{"formula": "Be₄LaN₄Rb", "sg": "P4/nbm, No. 125", "xc": "DFT-r2SCAN", "volumetric mass density [g/cm^3]": 3.99, "ΔE vs. competing phases [meV atom⁻¹]": -30, "cohesive energy [eV per atom]": 5.06}
{"formula": "FeB-type NiY", "case": "(110) surface plane, spin-unpolarized", "xc": "DFT-r2SCAN", "surface energy σ [J/m²]": 1.36}
{"formula": "Ag₂In₃La₃Pd", "sg": "P6̄2m, No. 189", "case": "(112̄1) surface plane", "xc": "PET-MAD, on structures that it relaxed and DFT didn't", "remark": "on the LaAg side of (11−21), nearest to Ag and La", "MLIP activation barrier Ea for dissociation of adsorbed N₂ at MLIP-optimized geometries [eV]": 0.93, "transition-state energy for N₂ dissociation (MLIP energies and geometries) [eV]": -0.36}
{"formula": "chalcopyrite As₂MgSi", "xc": "DFT-HSE06", "computed smallest direct gap [eV]": 1.80, "observed": "band gap 1.83 eV"}
{"formula": "Pd₃Ir overlayer on Pt(111) with an interlayer of Rh", "xc": "PBE", "center of the d band [eV]": -2.17}
{"formula": "Nb₂O₁₃Pb₃Ta₂", "sg": "Pmma, No. 51", "case": "potassium substituting for lead", "xc": "the study of a defect (r²SCAN, against HSE06's band edges)", "E_form (mid-gap Fermi level, growth conditions favoring the defect) [eV]": 0.16, "defect-related photoluminescence (PL) peak energy [eV]": 1.16, "classical capture barrier height in the configuration coordinate diagram [eV]": 0.30}
{"formula": "RhIr2Te6", "sg": "P-1", "xc": "DFT-r2SCAN", "formation enthalpy [eV per atom]": -0.35}
{"formula": "GePrRh", "sg": "P4/nmm, No. 129", "xc": "DFT-r2SCAN", "atomic volume [Å³/atom]": 21.2}
{"formula": "BaCu₂S₂", "sg": "C2/m, No. 12", "xc": "DFT-r2SCAN", "atomic volume [Å³/atom]": 20.4, "observed": "BaCu2S2 (Pnma): volume 19.51 Å³/atom (diffraction)"}
{"formula": "3DMAS at 180 °C", "xc": "B3LYP-D3(BJ) saddle energies with OrbMol vibrations in transition-state theory and a hole-coating simulation", "log10 of the exposure required for full coverage of the hole, in Pa·s": 5.86, "log₁₀ of the coated fraction of the slower-reacting surface": -7.65}
{"formula": "CuSc2PTe2", "sg": "R3m", "xc": "r²SCAN+rVV10", "atomic volume [Å³/atom]": 23.0}
{"formula": "BaScSn", "sg": "I4/mmm, No. 139", "xc": "DFT-r2SCAN", "atomic volume [Å³/atom]": 34.5}
{"formula": "Ac₂BiI₂", "sg": "P3̄m1, No. 164", "xc": "vdW-DF3-opt2", "volumetric mass density [g/cm^3]": 7.09, "ΔE vs. competing phases [meV atom⁻¹]": 13, "density of states at the Fermi level [per eV per atom]": 0.37}
{"formula": "Ba2ZrTiO6", "sg": "Fm-3m", "xc": "DFT-HSE06", "computed smallest direct gap [eV]": 3.87}
{"formula": "behierite (BO₄Ta)", "xc": "an optimally tuned hybrid (PBE-based)", "tuned fraction of short-range exact exchange [%]": 27.0, "position variance ⟨r²⟩ − ⟨r⟩² of the tuning Wannier function [Å²]": 0.98}
{"formula": "In(IO3)3", "sg": "P63", "case": "(10-10) surface", "xc": "r²SCAN+rVV10", "ionization potential (semilocal DFT) [eV]": 7.73, "electron affinity (semilocal DFT) [eV]": 3.65}